| compound | space group | case | functional | remark | result | lab value |
|---|---|---|---|---|---|---|
| orthorhombic AlInCdO4 | Imma, No. 74 | +4.5% biaxial (001) strain at constant perpendicular cell length | optB86b-vdW | - | mh* (harmonic average over directions) 1.747 mₑ | - |
| hexagonal TiMo2N3 | P-6m2, No. 187 | - | PET-OMat-S (machine-learned potential) | - | G_Hill 175.7 GPa; Young's modulus (Voigt–Reuss–Hill average) 444.4 GPa; C11 543.9 GPa; C12 180.6 GPa; C13 189.6 GPa; C33 628.4 GPa | - |
| tetragonal ordered SnZr0.5Ti0.5O3 | P4/mmm, No. 123 | - | DFT-PBEsol | - | average volume per atom 13.0 A^3/atom | - |
| rhombohedral ordered Sc0.5In0.5N | R-3m, No. 166 | - | PET-OMat-S (machine-learned potential) | without LO-TO splitting | highest optical phonon frequency at Γ 545 1/cm | - |
| orthorhombic BiSbS3 | Immm, No. 71 | at 4 GPa | rev-vdW-DF2 | - | electronic DOS in a window of about ±0.2 eV centered on the Fermi energy 0.329 states/eV per atom | - |
| Au5Cu | R32 | - | DFT-PBE | - | electronic DOS in a window of about ±0.2 eV centered on the Fermi energy 0.319 states/eV per atom | - |
| tetragonal TiCaBaO4 | I4mm, No. 107 | - | LDA+U | - | mh* (harmonic average over directions) 1.361 mₑ | - |
| WMo | R-3m | - | DFT-PBEsol | doubtful: the k-mesh, or the interpolation on it, may be too coarse | electronic DOS in a window of about ±0.2 eV centered on the Fermi energy 0.776 states/eV per atom; mean Fermi velocity ⟨vF⟩ 6.762 10⁵ m/s | - |
| monoclinic SnLi2CSiO7 | P2_1/m, No. 11 | - | DFT-PBE | doubtful: it includes the strain energy of another functional's geometry | ΔHf -1.90 eV per atom | - |
| rhombohedral germanium telluride | - | biaxially strained by -0.5% in the (11-20) plane | DFT-PBEsol | - | average volume per atom 26.0 A^3/atom | unstrained GeTe (Fm-3m): volume 27.16 Å³/atom (diffraction) |
| orthorhombic TaBiCa2O6 | Pmm2, No. 25 | - | rVV10 | - | me* 2.25 mₑ | - |
| cubic MoCaBa2O6 | Fm-3m, No. 225 | - | PET-MAD-S 1.6 (machine-learned potential) | - | bulk modulus B 116 GPa | - |
| SnCdF4 | R-3m | - | DFT-PBE | - | bulk modulus B 81 GPa | - |
| cubic Co4WNb | F-43m, No. 216 | +3% axial strain in the [001] direction | DFT-PBEsol | - | volumetric mass density 11.79 g cm⁻³; average nearest-neighbor distance ⟨dNN⟩ 2.436 angstrom; minimum first-shell coordination distance d_min of Co 2.297 angstrom; longest Co–X distance (X = first-shell neighbor) 2.357 angstrom; mean transverse strain ε_trans -0.968 % | - |
| BiSb3Se6 | - | sheet | DFT-PBE | - | EA 5.01 eV | - |
| TaW3S8 | Pmm2 | +2% biaxial strain in the (010) plane | DFT (LDA) | - | electronic DOS in a window of about ±0.4 eV centered on the Fermi energy 0.209 states/eV per atom | - |
| rhombohedral In2CS | R3m, No. 160 | - | DFT-PBE | - | average volume per atom 21.7 A^3/atom | - |
| monoclinic ordered CuAlS0.5Se1.5 | C2, No. 5 | - | DFT-r2SCAN | doubtful: it includes the strain energy of another functional's geometry | ΔHf -0.81 eV per atom | - |
| tetragonal ZrNbN2 | P4/mmm, No. 123 | constrained to the HfZrN2 lattice | DFT-PBEsol | - | wavenumber of the lowest-lying optical phonon at the Brillouin zone centre (negative if imaginary) 151.4 1/cm | - |
| tetragonal ordered AlP0.2As0.8 | I-4, No. 82 | -4.5% biaxial (001) strain at constant perpendicular cell length | DFT-PBE | - | wavenumber of the lowest-lying optical phonon at the Brillouin zone centre (negative if imaginary) 107.4 1/cm | - |
| monoclinic Sc2InBN4 | Cm, No. 8 | biaxially strained by +0.75% in the (010) plane | DFT-PBEsol | - | me* 0.19 mₑ | - |
| chalcopyrite ZnSnAs2 | I-42d | - | PET-MAD-S 1.6 (machine-learned potential) | without LO-TO splitting | highest optical phonon frequency at Γ 236 1/cm | - |
| MnFe2Pd4Pt5 | Pmm2 | - | vdW-DF-C09 | - | net magnetization 1.08 μ_B/atom | - |
| cubic gallium selenide (GaSe) | Fm-3m, No. 225 | - | optB88-vdW | - | electronic DOS in a window of about ±0.2 eV centered on the Fermi energy 0.459 states/eV per atom | - |